Computed values

| compound | space group | system | theory | remark | result | experiment |
|---|---|---|---|---|---|---|
| ordered Sn0.5Ge0.5Se | - | atomically thin sheet, biaxially strained in plane by +4.8% | PW91 | - | electron effective mass m* 0.29 m₀ | - |
| MoSTe | - | sheet | r²SCAN | - | avg. NN distance rNN 2.527 Å; thickness between the outermost atoms 3.422 Å; lattice parameter a 3.342 Å; average distance from the Mo site to its 3 nearest neighbors 2.407 Å | - |
| tetragonal InGa3Al2P6 | P-4m2 | - | GW (G0W0@PBE) | - | calculated energy band gap 1.98 eV | - |
| tetragonal PdCu2AuSn2 | I4mm | - | PET-OMat-S (machine-learned potential) | - | isotropic shear modulus μ (Hill approximation) 24.23 GPa; modulus of elasticity (Hill average) 66.91 GPa; C11 117.9 GPa; C12 78.27 GPa; C13 79.98 GPa; C33 127.9 GPa | - |
| hexagonal BN | - | - | GFN1-xTB (tight binding) | - | C44 0.77 GPa | C44 2.52 GPa (hexagonal, pyrolytic) |
| tetragonal PbAl2ZrO6 | P4/mmm | - | GGA-PBEsol | - | formation energy per atom -2.60 eV/atom | - |
| alpha-quartz SiO2 | - | -2% isotropic strain within the (0001) plane | BKS (force field) | - | strain energy Es 3.069 meV atom⁻¹; mean in-plane stress σ∥ (positive = tensile) -1.997 GPa | - |
| CsCl-type CoFe | - | pressurized to 4.5 GPa | GGA-PBEsol | - | magnetization M 2.24 μ_B/atom | CoFe (Pm-3m) at ambient pressure: saturation moment per atom 2.5 μB (0 K) |
| orthorhombic Sc2InN3 | Immm | - | GGA-PBEsol | - | calculated smallest direct gap 1.573 eV | - |
| WSeTe | - | sheet, +2% biaxial strain in its plane | r²SCAN+D3(BJ) | without LO-TO splitting | ω_max(Γ) 278 cm-1 | - |
| orthorhombic InGaNSb | Pmm2 | - | GGA-PBEsol | - | frequency of the lowest Γ-point optical mode (negative values denote imaginary frequencies) 79.36 cm-1 | - |
| LaAu | Cmcm | +1% biaxial strain in the (001) plane, other dimensions held | PET-OMat-S (machine-learned potential) | - | frequency of the lowest Γ-point optical mode (negative values denote imaginary frequencies) 55.29 cm-1 | - |
| CuAl2-type CrSb2 | - | ferromagnetically ordered | GGA-PBEsol | - | magnetization M 0.63 μ_B/atom | CrSb2 (I4/mcm): saturation moment per atom 0.4 μB (saturation moment) |
| monoclinic ordered MoVS3.5Se0.5 | Pm | -3% strain along [001], no Poisson relaxation | LDA | - | magnetization M 0.00 μ_B/atom | - |
| orthorhombic Cu3PSe4 | Pmn21 | +1% isotropic strain within the (100) plane | PET-OMAD-S (machine-learned potential) | - | mean atomic volume 20.1 Å³/atom | unstrained Cu3PSe4 (Pmn21): volume 20.45 Å³/atom (diffraction) |
| α-YAl3 | - | -3.6% biaxial strain in (0001), no Poisson relaxation | r²SCAN | doubtful | strain energy Es 30.52 meV atom⁻¹ | - |
| monoclinic ordered Ga0.5Al0.5As | Cm | - | GGA-PBEsol | - | directionally averaged hole effective mass (harmonic mean) 0.177 m₀ | - |
| hexagonal Hf3Al3C5 | P63/mmc | +0.5% isotropic strain within the (0001) plane | GGA-PBE | - | strain component in the direction normal to (0001) -0.250 % | - |
| AlH3 | R-3c | - | r²SCAN | - | calculated energy band gap 3.08 eV | optical gap 3.72 eV (powder, UV-vis diffuse reflectance absorption edge) |
| tetragonal PtNi3Al4 | P4/mmm | +2.4% biaxial strain in (001), no Poisson relaxation | revPBE | doubtful: it includes the strain energy of another functional's geometry | strain energy Es 3.997 meV atom⁻¹ | - |
| cubic ordered Al0.75Ga0.25As | P-43m | -0.75% isotropic strain within the (111) plane | HSE | - | calculated smallest direct gap 2.007 eV | unstrained Al0.75Ga0.25As (alloy, F-43m): smallest direct gap 2.42 eV (300 K, Schottky barrier photoresponse) |
| trigonal KLiSO | P3m1 | - | LAK | - | mean atomic volume 20.4 Å³/atom | - |
| cubic LiMg2Pt | Fm-3m | +2% biaxial strain in (111), no Poisson relaxation | GGA-PBE | without LO-TO splitting | ω_max(Γ) 355 cm-1 | - |
| rhombohedral LuAlO3 | R3m | -2% isotropic strain within the (0001) plane | PBE0@PBE | - | calculated smallest direct gap 6.375 eV | - |